DFT results

Compound & Space group & Case & expt. & Functional & Remark & Result \\
\hline
manganese chromium aluminum boride Mn3CrAl2B4 & No. 8 & - & - & r²SCAN & - & computed band gap 0.00 eV \\
D019 Ni3Sn & - & - & - & BEEF-vdW & without LO-TO splitting & highest zone-center phonon 255 cm⁻¹ \\
half-Heusler YNiSb & - & -3.6% biaxial strain in the (001) plane, other dimensions held & - & GGA-PBEsol & - & mean distance to the nearest neighbour 2.650 Å; shortest distance from Y to its first shell of neighbours 2.650 Å; longest distance from Y to its first shell of neighbours 2.650 Å \\
platinum aluminum gallium germanide Pt4AlGa3Ge4 & No. 215 & -1% uniaxial strain along [001] & - & r²SCAN & - & density of states within about 0.4 eV of the Fermi level 0.291 states/eV per atom; energy relative to the unstrained cell 0.259 meV/atom; uniaxial stress, positive in tension -0.502 GPa \\
perovskite gadolinium scandate & - & +1% uniaxial strain along [100] & - & SevenNet-l3i5 (machine-learned potential) & - & lowest optical phonon at the zone centre (negative if imaginary) 69.70 cm⁻¹ \\
KTaO3 & Pm-3m & +1.5% uniaxial strain along [110] & unstrained KTaO3 (Pm-3m): volume = 12.69 Å³/atom (298 K, diffraction) & GGA-PBEsol & - & volume 12.8 Å³ per atom \\
ordered In1.5Al0.5O3 & No. 146 & - & - & GGA-PBEsol & - & formation energy -1.95 eV per atom \\
YZrF6 & Fm-3m & - & - & GGA-PBEsol & - & volume 19.4 Å³ per atom \\
PbSiO4 & I-4 & - & - & HSE & - & computed band gap 3.62 eV \\
wurtzite beryllium telluride & - & +1.5% biaxial strain in the (11-20) plane, other dimensions held & unstrained BeTe (F-43m): smallest direct gap = 4.1 eV (298 K) & DD-RSH-CAM & - & computed smallest direct gap 3.618 eV \\
In4PAsSb2 & No. 160 & - & - & HSE & - & volume 31.0 Å³ per atom \\
TaMoC2 & P-6 & - & - & r²SCAN & - & density of states within about 0.4 eV of the Fermi level 0.372 states/eV per atom \\
Ta-W-Ti compound Ta3W4Ti & No. 25 & - & - & r²SCAN & - & formation energy 0.08 eV per atom \\
KAgO2 & C2/c & - & - & r²SCAN & without LO-TO splitting & highest zone-center phonon 596 cm⁻¹ \\
YSi2NbO8 & No. 119 & - & - & DFT-LDA & - & volume 10.7 Å³ per atom \\
Rb2TaSCl5 & I4mm & - & - & PET-MAD-S 1.6+D3(BJ) (machine-learned potential) & - & lowest optical phonon at the zone centre (negative if imaginary) 20.91 cm⁻¹ \\